## K$_{4}$BiNp$_{3}$S$_{8}$ (space group R-3m)
r2SCAN+rVV10 results
magnetic moment: 0.75 μB per atom

## Co$_{2}$NiGa$_{4}$ (space group I4/mmm)
DFT-r2SCAN results
magnetic moment: 0.00 μB per atom

## Ba$_{11}$Sr$_{3}$ (space group Immm)
DFT-r2SCAN results
magnetic moment: 0.18 μB per atom

## Ni$_{2}$PdPt$_{9}$ (space group P4/mmm)
DFT-r2SCAN results
magnetic moment: 0.33 μB per atom

## Na$_{2}$GdF$_{6}$ (space group P321)
DFT-r2SCAN results
magnetic moment: 0.00 μB per atom

## AgPdInF6 (space group P42nm)
DFT-r2SCAN results
magnetic moment: 0.00 μB per atom

## Na$_{2}$Cu(CO$_{3}$)(SO$_{4}$) (space group P2$_{1}$/m)
DFT-r2SCAN results
magnetic moment: 0.08 μB per atom

## Ni$_{3}$Cu$_{3}$Zn (space group P6$_{3}$/m)
DFT-r2SCAN results
magnetic moment: 0.00 μB per atom

## Co$_{2}$O(PO$_{4}$) (space group I4$_{1}$/amd)
r2SCAN+U results
magnetic moment: 0.00 μB per atom

## ordered TiI0.5Cl1.5 (space group Pmn2_1, #31)
r2SCAN+U+rVV10 results
magnetic moment: 0.00 μB per atom

## Sr$_{2}$CrTiO$_{6}$ (space group C2/m)
r2SCAN+U results
magnetic moment: 0.00 μB per atom

## SrLaRh2O6 (space group Pmn21)
DFT-r2SCAN results
magnetic moment: 0.10 μB per atom

## K$_{3}$Bi$_{2}$NpS$_{6}$ (space group C2/m)
r2SCAN+rVV10 results
magnetic moment: 0.00 μB per atom

## CsTlWBr$_{6}$ (space group P-31c)
r2SCAN+U+rVV10 results
magnetic moment: 0.22 μB per atom

## Nb4Mn2In5 (space group P2/m)
DFT-r2SCAN results
magnetic moment: 0.00 μB per atom

## RbInNpCl6 (space group P42nm)
r2SCAN+rVV10 results
magnetic moment: 0.33 μB per atom

## Ba$_{2}$LaCr$_{2}$TaO$_{8}$ (space group P4/mmm)
r2SCAN+U results
magnetic moment: 0.00 μB per atom

## NaNiCo$_{3}$O$_{8}$ (space group C2/m)
r2SCAN+U results
magnetic moment: 0.00 μB per atom

## NaTiI$_{4}$ (space group P2/m)
r2SCAN+U+rVV10 results
magnetic moment: 0.17 μB per atom

## Y$_{2}$Mg$_{3}$Co$_{2}$ (space group Cmmm)
DFT-r2SCAN results
magnetic moment: 0.00 μB per atom

## Tutton salt Rb$_{2}$Ni(SeO$_{4}$)$_{2}$·6H$_{2}$O
r2SCAN+U results
magnetic moment: 0.06 μB per atom

## Tl3Ce3InS8 (space group R-3m)
r2SCAN+rVV10 results
magnetic moment: 0.04 μB per atom

## tungsten bronze-type K$_{2}$CeTa$_{5}$O$_{15}$
r2SCAN+U results
magnetic moment: 0.04 μB per atom

## Gd$_{2}$CoZnAs$_{2}$O$_{2}$ (space group P-4m2)
DFT-r2SCAN results
magnetic moment: 0.00 μB per atom

## Na3CeTi2Se6 (space group C2/m)
DFT-r2SCAN results
magnetic moment: 0.25 μB per atom

## CeTcPO (space group P4/nmm)
DFT-r2SCAN results
magnetic moment: 0.10 μB per atom

## GdBi3O4Cl4 (space group Pmm2)
r2SCAN+rVV10 results
magnetic moment: 0.00 μB per atom

## Mn$_{2}$VGa (space group P4/mmm)
DFT-r2SCAN results
magnetic moment: 1.10 μB per atom
expt.: Mn2VGa (Fm-3m): saturation moment per atom = 0.47 μB (polycrystal, 5 K, magnetometry)

## ScCrCl$_{6}$ (space group C2)
r2SCAN+U+rVV10 results
magnetic moment: 0.38 μB per atom

## Fe$_{5}$Pd$_{7}$ (space group C2/m)
DFT-r2SCAN results
magnetic moment: 1.48 μB per atom

## HfCo (space group Immm)
DFT-r2SCAN results
magnetic moment: 0.00 μB per atom

## Sc$_{3}$AgO (space group Cmcm)
DFT-r2SCAN results
magnetic moment: 0.07 μB per atom